Cs₃Ag₂GaS₄ (P2₁/c, No. 14), temperature: 300 / r2SCAN+rVV10 / κ_L along c at 300 K (r2SCAN-BTE): 0.26 W m⁻¹ K⁻¹
K₂CdZn₂GeTe₆ (C2/c, No. 15), temperature: 300 / r²SCAN / κ_L along c at 300 K (r2SCAN-BTE): 0.18 W m⁻¹ K⁻¹
LT-LiCoO₂, temperature: 300 / r²SCAN / κ_L along c at 300 K (r2SCAN-BTE): 17.36 W m⁻¹ K⁻¹ [experimental value: LiCoO2 (R-3m): thermal conductivity = 4 W/(m K) (polycrystal, 280 K, steady-state)]
double perovskite Sr₂AlNbO₆, temperature: 300 / r²SCAN / κ_L along c at 300 K (r2SCAN-BTE): 8.83 W m⁻¹ K⁻¹